{"compound": "GeTe", "space_group": "Ibam, orthorhombic", "method": "DFT-LDA", "remark": "doubtful: it includes the strain energy of another functional's geometry", "E_f [eV per atom]": 0.10, "measured": "GeTe (R3m): formation enthalpy = -7.8 kcal/mol (298 K)"}
{"compound": "Cd2STe", "space_group": "P3m1", "system": "+0.5% uniaxial strain along [11-20]", "method": "GGA-PBEsol", "mean strain normal to the load axis [%]": -0.199}
{"compound": "ordered AlTe0.25Se0.25S0.5", "space_group": "P3m1, trigonal", "method": "HSE06@PBE", "calculated energy band gap [eV]": 1.09}
{"compound": "Ga3PAs2", "space_group": "Imm2, orthorhombic", "system": "-1.5% axial strain in the [001] direction", "method": "PET-OMAD-S (machine-learned potential)", "minimum optical phonon frequency ω_min at the Γ point (imaginary modes negative) [1/cm]": 70.23}
{"compound": "KTaS3", "space_group": "R3c", "method": "vdW-DF-cx", "mean atomic volume [Å³/atom]": 22.5}
{"compound": "hexagonal diamond Si", "space_group": "P6_3/mmc, hexagonal", "method": "DFT-LDA", "incompressibility [GPa]": 97, "measured": "Si (diamond, Fd-3m): bulk modulus = 99 GPa"}
{"compound": "Sc2Ge2Te5", "space_group": "P-3m1, trigonal", "system": "under biaxial strain of +1% in the (11-20) plane, other dimensions fixed", "method": "rev-vdW-DF2", "remark": "doubtful", "CBM effective mass [mₑ]": 0.49}
{"compound": "ordered SrHf0.5Zr0.5O3", "space_group": "P4/m, tetragonal", "method": "MACE-MPA-0+D3(BJ) (machine-learned potential)", "Voigt–Reuss–Hill shear modulus [GPa]": 95.34, "aggregate Young's modulus Y (VRH) [GPa]": 237.1, "single-crystal elastic constant C11 [GPa]": 243.6, "single-crystal elastic constant C12 [GPa]": 89.63, "single-crystal elastic constant C13 [GPa]": 95.88, "single-crystal elastic constant C33 [GPa]": 357.4}
{"compound": "theta-Al2O3", "method": "GGA-PBEsol", "mean distance between the Al site and its first-shell neighbors [Å]": 1.866}
{"compound": "TiNbCAl", "space_group": "R3m, rhombohedral", "method": "GGA-PBEsol", "mean atomic volume [Å³/atom]": 14.0}
{"compound": "HfSnO4", "space_group": "Cmmm", "system": "-1.2% uniaxial strain along [100]", "method": "optB88-vdW", "mean atomic volume [Å³/atom]": 12.5}
{"compound": "Sc4Ga3BN8", "space_group": "Pm, monoclinic", "system": "at a pressure of 3 GPa", "method": "GLLB-SC", "CBM effective mass [mₑ]": 0.35}
{"compound": "InAlCdO4", "space_group": "R3m, rhombohedral", "method": "GGA-PBE", "mean atomic volume [Å³/atom]": 12.7}
{"compound": "phenacite-type Ge3N4", "method": "PBE+D3", "remark": "doubtful: it includes the strain energy of another functional's geometry", "E_f [eV per atom]": -0.10, "measured": "Ge3N4 (phase not stated): formation enthalpy = -15.7 kcal/mol (298 K)"}
{"compound": "rock-salt HgTe", "method": "r²SCAN", "calculated energy band gap [eV]": 0.00, "measured": "HgTe (F-43m): band gap = 0.0 eV (300 K)"}
{"compound": "romarchite (SnO)", "system": "initially P4/nmm", "method": "vdW-DF", "structural energy difference relative to the Cmc21 form [meV atom⁻¹]": -99.64}
{"compound": "ordered Cd0.5Hg0.5S0.5Te0.5", "space_group": "P3m1, trigonal", "system": "+1% axial strain in the [0001] direction", "method": "PBE+D3(BJ)", "total energy per atom referenced to zero strain [meV atom⁻¹]": 0.539, "σ (uniaxial, tension positive) [GPa]": 0.585}
{"compound": "Au4In", "space_group": "P-6m2, hexagonal", "method": "PBE+D4", "DOS within ~0.2 eV of EF [states/eV per atom]": 0.281}
{"compound": "LiHg2", "space_group": "P6/mmm, hexagonal", "method": "rVV10", "calculated energy band gap [eV]": 0.00}
{"compound": "CoMoS2Se2", "space_group": "Cm, monoclinic", "method": "GGA-PBE", "remark": "doubtful: it includes the strain energy of another functional's geometry", "E_f [eV per atom]": -0.38}
{"compound": "Hf2ZrMoN4", "space_group": "P3m1, trigonal", "system": "+2% (0001) biaxial strain", "method": "PET-OMat-S (machine-learned potential)", "total energy per atom referenced to zero strain [meV atom⁻¹]": 9.849, "avg. in-plane stress (+ = tension) [GPa]": 6.489}
{"compound": "YAl2Cu3O6", "space_group": "C2/m, monoclinic", "method": "DFT-LDA", "calculated energy band gap [eV]": 2.09}
{"compound": "BaSnO2", "space_group": "P4mm", "system": "on the lattice of PbSnO2", "method": "rev-vdW-DF2", "nearest-neighbor distance averaged over all atoms [Å]": 2.252, "average nearest-neighbor distance at the 4-coordinate Ba site [Å]": 2.524}
{"compound": "Sc3AlN4", "space_group": "R-3m", "method": "r²SCAN", "mean atomic volume [Å³/atom]": 10.7}
{"compound": "Cs3NbO8", "space_group": "I-42m, tetragonal", "method": "SevenNet-l3i5 (machine-learned potential)", "remark": "without LO-TO splitting", "ω_max(Γ) [1/cm]": 928, "measured": "highest zone-centre phonon = 835 cm⁻¹ (powder, room-temperature Raman)"}
{"compound": "ordered Sn0.5Ge0.5S", "space_group": "Pmn2_1, orthorhombic", "system": "at a pressure of 8 GPa", "method": "GW (G₀W₀@PBE)", "calculated Eg (direct) [eV]": 1.126}
{"compound": "Lu2Si2O7", "space_group": "C2/m", "system": "on the lattice of In2Si2O7", "method": "GGA-PBE", "CBM effective mass [mₑ]": 0.46}
{"compound": "CaRu2ZrO6", "space_group": "R32, rhombohedral", "system": "at a pressure of 10 GPa", "method": "DFT-LDA", "remark": "doubtful", "mean atomic volume [Å³/atom]": 10.1}
{"compound": "TaNbO5", "space_group": "Pmn2_1, orthorhombic", "system": "-3% (001) biaxial strain", "method": "GGA-PBEsol", "CBM effective mass [mₑ]": 0.43}
{"compound": "V2W3C2N3", "space_group": "Pm, monoclinic", "system": "-3% (001) biaxial strain", "method": "CHGNet 0.3.0 (machine-learned potential)", "mean atomic volume [Å³/atom]": 9.6}
{"compound": "VMoS4", "space_group": "P-6m2", "system": "on the lattice of TaMoS4", "method": "PBE+D3(BJ)", "net magnetization [μ_B/atom]": 0.14}
{"compound": "ordered In0.5Ga0.5P0.5Sb0.5", "space_group": "P3m1, trigonal", "system": "-1% (0001) biaxial strain", "method": "PET-MAD-S 1.6 (machine-learned potential)", "minimum optical phonon frequency ω_min at the Γ point (imaginary modes negative) [1/cm]": 43.99}